DFT results

fluorite-type BaF2 by r2SCAN meta-GGA => calculated largest energy gap near the Fermi level 7.413 eV, calculated HOMO-LUMO gap 7.413 eV; vs measured: band gap 10.5 eV
S [P3_2, No. 145] by DD-r2SCANH => calculated largest energy gap near the Fermi level 3.481 eV, calculated HOMO-LUMO gap 3.481 eV; vs measured: S (native sulfur, Fddd): band gap 2.6 eV (approximate)
BaSiO3 [P212121] by r2SCAN0+SOC => calculated largest energy gap near the Fermi level 7.405 eV, calculated HOMO-LUMO gap 7.405 eV
Mg5Zn2O7 [Immm, No. 71] by DD-PBE0 => calculated largest energy gap near the Fermi level 5.950 eV, calculated HOMO-LUMO gap 5.950 eV